rock-salt cadmium monoxide by optB88-vdW (remark: without LO-TO splitting) => highest-frequency Γ mode without LO–TO splitting 252 cm-1; vs lab value: highest zone-centre phonon 262 cm⁻¹ (rocksalt, infrared measurements)
monoclinic Cd2SbAsS4Br2 (Cm) by DFT-LDA (remark: doubtful: the cell and its end members may not have kept one structure) => energy of mixing ΔE_mix (reference states: CdAsS2Br and CdSbS2Br, both in space group C2/m) 3.168 meV atom⁻¹
tetragonal IrCu2Al (I4/mmm) by WC => cell volume per atom 12.8 Å³/atom
trigonal Al3As2Bi (P3m1) by PET-OMat-S+D3(BJ) (machine-learned potential) => formation energy per atom -0.15 eV/atom